{"formula": "TaSiC₂", "sg": "P-4m2", "xc": "PET-OMAD-S (machine-learned potential)", "V/N [Å3/atom]": 12.2}
{"formula": "BeCuS2", "sg": "P-4m2", "xc": "PBEsol", "V/N [Å3/atom]": 15.4}
{"formula": "Ag", "sg": "Fm-3m", "xc": "PBE", "V/N [Å3/atom]": 17.8, "lab value": "volume = 17.05 Å³/atom (293 K, diffraction)"}
{"formula": "diamond-cubic Ge", "sg": "Fd-3m", "xc": "Tersoff (force field)", "V/N [Å3/atom]": 22.6, "lab value": "volume = 22.63 Å³/atom (298 K, diffraction)"}
{"formula": "NiB", "sg": "Cmcm", "xc": "PBEsol", "V/N [Å3/atom]": 7.8, "lab value": "volume = 8.02 Å³/atom (diffraction)"}
{"formula": "D03 Cu₃Al", "case": "(001) plane strained biaxially by +0.8%", "xc": "PBEsol", "V/N [Å3/atom]": 12.0}
{"formula": "LaGa₂", "sg": "P6/mmm", "xc": "r2SCAN", "V/N [Å3/atom]": 23.9, "lab value": "volume = 23.79 Å³/atom (diffraction)"}
{"formula": "In2GaN3", "sg": "P-3m1", "xc": "PBE+D3", "V/N [Å3/atom]": 11.7}
{"formula": "L1₁-ordered PtCu", "xc": "PBEsol", "V/N [Å3/atom]": 13.4}
{"formula": "cubic KMgCl₃", "xc": "PET-OMAD-S (machine-learned potential)", "V/N [Å3/atom]": 24.1}
{"formula": "B₂NP", "sg": "P3m1", "case": "P = 1.5 GPa", "xc": "revPBE", "V/N [Å3/atom]": 8.9}
{"formula": "B1 LiCl", "xc": "MACE-MPA-0 (machine-learned potential)", "V/N [Å3/atom]": 17.4, "lab value": "volume = 17.00 Å³/atom (diffraction)"}
{"formula": "hexagonal Li₃Sb", "xc": "PET-OMAD-S (machine-learned potential)", "V/N [Å3/atom]": 19.2, "lab value": "volume = 19.88 Å³/atom (diffraction)"}
{"formula": "Ta₂NbN₃", "sg": "P-6", "xc": "PBEsol", "V/N [Å3/atom]": 11.2}
{"formula": "GaBAs₂", "sg": "P-4m2", "case": "(001) plane strained biaxially by -1.2%", "xc": "MS2", "V/N [Å3/atom]": 17.7}
{"formula": "half-Heusler TiCoSb", "case": "(001) plane strained biaxially by +2.4%", "xc": "WC", "V/N [Å3/atom]": 17.2}
{"formula": "LaIn₃", "sg": "Pm-3m", "xc": "PBEsol", "V/N [Å3/atom]": 26.1}
{"formula": "In₃BN₄", "sg": "R-3m", "xc": "rev-vdW-DF2", "V/N [Å3/atom]": 11.2}
{"formula": "3C-SiC", "sg": "F-43m", "case": "+1% uniaxial strain along [110]", "xc": "revPBE+D3(BJ)", "V/N [Å3/atom]": 10.2, "lab value": "unstrained SiC (F-43m): volume = 10.35 Å³/atom (diffraction)"}
{"formula": "ScInN₂", "sg": "P4/mmm", "case": "(001) plane strained biaxially by -3%", "xc": "PBEsol", "V/N [Å3/atom]": 11.5}
{"formula": "K₂CdCl₄", "sg": "I4/mmm", "xc": "PBEsol", "V/N [Å3/atom]": 29.5}
{"formula": "InYNAs", "sg": "P3m1", "xc": "PBEsol", "V/N [Å3/atom]": 22.3}
{"formula": "cubic SrF2", "sg": "Fm-3m", "xc": "PBEsol", "V/N [Å3/atom]": 16.0, "lab value": "volume = 16.26 Å³/atom (diffraction)"}
{"formula": "wurtzite CdSe", "sg": "P6₃mc", "xc": "MACE-MPA-0 (machine-learned potential)", "V/N [Å3/atom]": 30.3, "lab value": "volume = 28.05 Å³/atom (diffraction)"}